Computed values

* Ag2CdSiSeTe3 (Cm): HISS average volume per atom 29.8 Å^3/atom
* cubic NiCuTe (F-43m): MACE-MPA-0 (machine-learned potential) average volume per atom 16.7 Å^3/atom
* triclinic RbGaGeBrCl5 (P1): LDA average volume per atom 27.5 Å^3/atom
* trigonal Cr6O (P-31m): GAM average volume per atom 11.0 Å^3/atom
* tetragonal TiZnGa2 (P4/mmm): MACE-MPA-0 (machine-learned potential) average volume per atom 15.2 Å^3/atom
* orthorhombic Sr3Ga2SnSi (Imm2): PET-OMAD-S (machine-learned potential) average volume per atom 28.0 Å^3/atom
* CsRb2BiF6 (R3): PET-MAD-S 1.6 (machine-learned potential) average volume per atom 23.4 Å^3/atom
* rhombohedral BaSrAuGa (R3m): HSE06 average volume per atom 38.8 Å^3/atom
* rhombohedral LuAlB2O6 (R-3): GGA-PBEsol average volume per atom 9.5 Å^3/atom
* rhombohedral YNiNS (R-3m): rVV10 average volume per atom 17.0 Å^3/atom
* D019 AlZr3: PET-OMAD-S (machine-learned potential) average volume per atom 20.4 Å^3/atom; vs experimental value: AlZr3 (Pm-3m): volume 21.18 Å³/atom (diffraction)
* monoclinic ScInAl2N4 (P2/m): GGA-PBEsol average volume per atom 10.1 Å^3/atom
* Cs2NaAsCl6 (Fm-3m): PET-MAD-S 1.6 (machine-learned potential) average volume per atom 29.1 Å^3/atom
* Ga3AlN2As2 (Cmm2): PET-OMAD-S (machine-learned potential) average volume per atom 16.2 Å^3/atom
* orthorhombic Ag2CdSiS2Te2 (Fmm2): PET-OMAD-S (machine-learned potential) average volume per atom 25.8 Å^3/atom
* MnZnCl2 (C2/m): GGA-PBEsol average volume per atom 24.2 Å^3/atom